DFT results

Compound  Symmetry  Case  Theory  Remark  Result  lab value
Hf2TiMoSi4  Pmmm  -  r2SCAN  -  V/N 15.8 Å3/atom  -
B4N3P  Cm  (001) biaxial strain, ε = +1.5%  GFN1-xTB (tight binding)  -  V/N 7.6 Å3/atom  -
TaOSe  Cmmm  -  PBE  -  enthalpy of formation -1.47 eV per atom  -
Na2PtH6  Fm-3m  -  PET-OMat-S+D3(BJ) (machine-learned potential)  -  V/N 10.1 Å3/atom  -
Mo2ReS6  P3m1  at 1.5 GPa  PBE+D3(BJ)  doubtful  net magnetization 0.00 μB/atom  -
Ge3Si5  Cm  +1% uniaxial strain along [100]  LDA  -  CBM effective mass 0.27 m_0  -
CoAl2  P-3m1  ferromagnetic configuration  LDA  -  mean density of states in a window of roughly ±0.4 eV centred on E_F 0.652 states/eV per atom; spin polarisation of the electronic states near the Fermi level -4.85 %; Hill-averaged shear modulus G_H 62.83 GPa; Young's modulus (Voigt–Reuss–Hill average) 162.0 GPa; C11 206.7 GPa; C12 93.20 GPa  -
CdHgS2  Cm  uniaxial strain ∥ [100]: -0.5%  r2SCAN  -  CBM effective mass 0.08 m_0  -
BaPbTiSnO6  F-43m  uniaxial strain ∥ [001]: -2.4%  PBE  -  V/N 13.4 Å3/atom  -
FeCoNi2  Cmmm  -  EAM (force field)  -  Hill-averaged shear modulus G_H 65.34 GPa; Young's modulus (Voigt–Reuss–Hill average) 173.1 GPa; Poisson's ratio (Voigt–Reuss–Hill average) 0.324; longitudinal sound speed in the polycrystalline material 5.378 km/s; polycrystalline shear wave velocity 2.743 km/s; Θ_D (elastic) 410.2 K  -
Zn3SeTe2  C222  -  AM05  doubtful: it includes the strain energy of another functional's geometry  relative energy E_rel (reference: I-4m2 ordering) -0.543 meV per atom  -
BaRuO3  Cmmm  lattice parameters set to SrRuO3 values  PBE  -  mean density of states in a window of roughly ±0.4 eV centred on E_F 0.616 states/eV per atom; spin polarisation of the electronic states near the Fermi level -0.95 %; highest spin moment of any atom 0.827 Bohr magnetons  -
BiTeCl  P63mc  -0.75% uniaxial strain along [0001]  MACE-MPA-0+D3(BJ) (machine-learned potential)  -  V/N 32.5 Å3/atom  -
K2GeBr6  P21/c  -  PBE  -  CBM effective mass 0.64 m_0  -
Pb3F5Br  Cmc21  P = 4.5 GPa  SCAN  -  direction-averaged hole mass m_h (harmonic mean) 3.492 m_0  -
TiSi3C4  R3m  -  PET-OMAD-S+D3(BJ) (machine-learned potential)  -  compression modulus 202 GPa  -
α-Sr3P2O8  R-3m  -  PBE  -  calculated E_g (direct) 6.121 eV  -
CsNaF2  R-3m  (0001) biaxial strain, ε = +1%  PET-OMAD-S+D3(BJ) (machine-learned potential)  -  V/N 18.1 Å3/atom  -
zinc-blende GaP  F-43m  -  PBE  -  ρ_calc 4.015 g cm⁻³; average nearest-neighbour interatomic distance 2.383 Å; a-axis lattice constant 5.502 Å; mean P-site bond distance (CN = 4) 2.383 Å  density = 4.14 g/cm³, a = 5.45 Å (300 K)
Sr2TiFeO6  Fm-3m  -  AM05  -  net magnetization 0.20 μB/atom  -
cubic InN  -  -  MACE-MPA-0 (machine-learned potential)  -  Hill-averaged shear modulus G_H 46.88 GPa; Young's modulus (Voigt–Reuss–Hill average) 123.4 GPa; C11 147.2 GPa; C12 93.87 GPa; C44 68.38 GPa; Poisson's ratio (Voigt–Reuss–Hill average) 0.316  -
Cs2TaNbO6  Pmm2  (001) biaxial strain, ε = -2.4%  rSCAN  -  calculated electronic band gap 2.24 eV  -
Ge2HfNbO6  I4mm  P = 6 GPa  LDA  -  mean density of states in a window of roughly ±0.2 eV centred on E_F 0.253 states/eV per atom  -
HfTiSi2  P21/m  (001) biaxial strain, ε = +0.8%  PBEsol  -  mean density of states in a window of roughly ±0.2 eV centred on E_F 0.273 states/eV per atom; elastic strain energy 1.691 meV per atom; average in-plane normal stress (+ tensile, − compressive) 2.279 GPa  -
Zr2Ni2ZnGe  Amm2  -  PBEsol  doubtful: it includes the strain energy of another functional's geometry  enthalpy of formation -0.52 eV per atom  -
2H-SnS2  P-3m1  -  r2SCAN  doubtful: it includes the strain energy of another functional's geometry  enthalpy of formation -0.49 eV per atom  formation enthalpy = -154 kJ/mol (298 K)
beta-Ge3N4  -  uniaxial strain ∥ [0001]: +1%  PBE  -  calculated electronic band gap 1.82 eV  -
ZnFeCr4S8  F-43m  -  PBE  not the ground state  highest spin moment of any atom 2.973 Bohr magnetons  -
Ir2Al9  P21/c  uniaxial strain ∥ [001]: -2.4%  PBE  -  V/N 16.2 Å3/atom  unstrained Ir2Al9 (P21/c): volume = 16.23 Å³/atom (diffraction)
In3GaP4  P-43m  lattice parameters set to In3GaAs4 values  PBE  doubtful  Hill-averaged shear modulus G_H 26.22 GPa; Young's modulus (Voigt–Reuss–Hill average) 62.62 GPa; C11 60.24 GPa; C12 21.09 GPa; C44 31.88 GPa; Poisson's ratio (Voigt–Reuss–Hill average) 0.194  -
Li2PbO3  Cmc21  -  MACE-MPA-0 (machine-learned potential)  -  Hill-averaged shear modulus G_H 29.21 GPa; Young's modulus (Voigt–Reuss–Hill average) 75.44 GPa; Poisson's ratio (Voigt–Reuss–Hill average) 0.291; longitudinal sound speed in the polycrystalline material 4.160 km/s; polycrystalline shear wave velocity 2.257 km/s; Θ_D (elastic) 319.0 K  -
LaSn3  Pm-3m  lattice parameters set to LaPb3 values  PET-OMat-S (machine-learned potential)  -  Hill-averaged shear modulus G_H 20.10 GPa; Young's modulus (Voigt–Reuss–Hill average) 50.65 GPa; C11 60.09 GPa; C12 22.67 GPa; C44 21.09 GPa; Poisson's ratio (Voigt–Reuss–Hill average) 0.260  unstrained LaSn3 (Pm-3m): Young's modulus = 64 GPa (nanoindentation), C11 = 70.5 GPa (295 K, inelastic neutron scattering), C12 = 42 GPa (295 K, inelastic neutron scattering), C44 = 33.5 GPa (295 K, inelastic neutron scattering)